DFT results

Compound & Symmetry & System & Theory & Volume [Å^3/atom] & experimental value \\
\hline
GdSnAl3 & I4mm & - & HSE03 & 22.0 & - \\
rhombohedral Zn$_{4}$MgS$_{3}$Se$_{2}$ & R3m & +2.4% uniaxial strain along [1-100] & r2SCAN & 21.7 & - \\
monoclinic ZnCdMgTe$_{3}$ & Cm & - & r2SCAN & 32.5 & - \\
monoclinic Zn$_{6}$ZrHfY$_{4}$ & C2/m & - & vdW-DF-cx & 20.1 & - \\
monoclinic AlB$_{3}$SbAs$_{3}$ & Pm & - & PBEsol & 16.8 & - \\
orthorhombic Al$_{3}$Cu & Pmmn & - & PET-OMAD-S (machine-learned potential) & 14.7 & - \\
orthorhombic InNa$_{4}$I$_{5}$ & Immm & - & HSE06 & 36.4 & - \\
tetragonal GaPt$_{2}$CaSi & I4mm & - & AM05 & 17.5 & - \\
cubic TiO$_{2}$ & Fd$\bar{3}$m & - & HSE06 & 12.1 & TiO2 (P42/mnm): volume = 10.40 Å³/atom (diffraction) \\
orthorhombic Al$_{2}$Ga$_{2}$Sb$_{3}$P$_{7}$ & Imm2 & - & SevenNet-0 (machine-learned potential) & 23.7 & - \\
orthorhombic AuKS & Cmcm & - & PBEsol & 26.6 & volume = 26.89 Å³/atom (diffraction) \\
rhombohedral Zn$_{4}$PbSe$_{3}$Te$_{2}$ & R3m & - & HISS & 27.4 & - \\